First-principles data

[DFT (PBE)] CdIn4O8Zn (No. 216), +1.5% uniaxial strain along [001], other dimensions held (remark: doubtful): hole mass (harmonic mean over directions) = 2.804 m_e
[PET-OMat-S (machine-learned potential)] Cl3Cu2P3Ta2 (No. 38): energy of formation = -0.48 eV/atom
[PET-MAD-S 1.6 (machine-learned potential)] wurtzite AlAs (No. 186): elastic constant C44 = 31.79 GPa
[DFT (LDA)] Br3ISr2 (No. 187), +2.25% biaxial strain in the (10-10) plane: hole mass (harmonic mean over directions) = 2.370 m_e, energy relative to the unstrained cell = 6.225 meV/atom, mean in-plane stress, positive in tension = 0.976 GPa
[DFT (PBEsol)] Re4As6S3 (R3m), +1% uniaxial strain along [11-20]: lattice constant a = 6.972 Å, lattice constant c = 17.09 Å, density = 8.879 g/cm³, mean distance to the nearest neighbour = 2.385 Å, shortest distance from S to its first shell of neighbours = 2.317 Å, longest distance from S to its first shell of neighbours = 2.335 Å
[GW (G₀W₀@PBE)] BiSb3Se3Te3 (No. 160): calculated band gap = 0.30 eV
[HSE06@PBE] CaCO3 (Pnma): calculated band gap = 7.03 eV
[MACE-MPA-0+D3(BJ) (machine-learned potential)] BaHf3O9Sr2 (No. 164): bulk modulus = 168 GPa
[DFT (PBEsol)] As2GaIn2Sb (No. 156): volume = 28.3 Å³/atom
[MACE-MPA-0 (machine-learned potential)] tetragonal EuO3Ti, +1.2% biaxial strain in the (001) plane: volume = 12.4 Å³/atom; vs lab value: unstrained EuO3Ti (Pm-3m): volume = 11.91 Å³/atom (diffraction)
[MS2] CdHg4S5 (P3m1) (remark: doubtful: it includes the strain energy of another functional's geometry): energy of formation = -0.21 eV/atom
[PBEsol+SOC] HfNbSe4, sheet (remark: doubtful): density of states within about 0.2 eV of the Fermi level = 0.429 states/eV per atom